formula  symmetry  case  theory  remark  result  experimental value
Li2GeTeO6  R3, No. 146  at the lattice parameters of Li2ZrTeO6  HSE06  -  calculated electronic band gap 2.09 eV  unstrained Li2GeTeO6 (R3): band gap = 4.65 eV (powder, diffuse reflectance)
BN  -  2D slab, under an in-plane biaxial strain of +3%  Tersoff (force field)  -  elastic strain energy 50.78 meV/atom; mean in-plane stress (σxx + σyy)/2 (negative in compression) 9.342 N/m  -
GeSc2Se2Te2  Imm2  -  PBE  -  mean atomic volume 26.7 Å^3/atom  -
clausthalite (PbSe)  -  (110) plane strained biaxially by +1.6%  PBEsol  -  mean atomic volume 28.9 Å^3/atom  unstrained PbSe (Fm-3m): volume = 28.67 Å³/atom (298 K, diffraction)
Sc2BiSbSe4Te2  -  sheet, +2% biaxial strain in its plane  PBEsol  doubtful  VBM depth below vacuum 4.75 eV  -
LuRbSeTe  Pmm2, No. 25  -  PBE  -  mean atomic volume 44.8 Å^3/atom  -
ZnMg3S4  Cm, No. 8  -  HSE06@PBE  -  calculated electronic band gap 3.85 eV  -
GaInAsSb  Pmm2, No. 25  (001) plane strained biaxially by +3%  LAK  -  elastic strain energy 11.90 meV/atom; average in-plane stress (tensile positive) 2.055 GPa  -
litharge (PbO)  -  -  PBE+D3(BJ)  -  density 9.163 g/cm^3; average distance from each atom to its closest neighbor 2.342 Å; lattice constant a 4.037 Å; lattice parameter c 4.965 Å; average Pb-site bond length (4 nearest neighbors) 2.342 Å  density = 9.35 g/cm³ (litharge (tetragonal)), a = 3.98, c = 5.023 Å (α-PbO litharge, tetragonal)
Al2Ni3Mn  P4/mmm, No. 123  -  PBEsol  -  bulk modulus B 171 GPa  -
TaSi5Ge6  P-4m2, No. 115  at p = 6 GPa  PET-OMat-S (machine-learned potential)  -  mean atomic volume 21.0 Å^3/atom  -
GaNiCuF6  P321, No. 150  -  PBE+U  -  mean atomic volume 12.1 Å^3/atom  -
Zn4SSe2Te  C2/m  -  PBEsol  -  calculated electronic band gap 0.00 eV  -
Al3PN2  Cmc2_1, No. 36  -3% strain applied along the [001] axis  PBE  doubtful  direction-averaged hole mass mh (harmonic mean) 1.052 m_0  -
MoSiC2  P3m1, No. 156  P3m1 ordering, 12% unlike pairs  revPBE  doubtful: it includes the strain energy of another functional's geometry  E_rel (reference: P3m1 ordering, 25% unlike pairs) -20.18 meV/atom  -
Al3CuAg  Cm, No. 8  -  PBEsol  -  mean atomic volume 15.1 Å^3/atom  -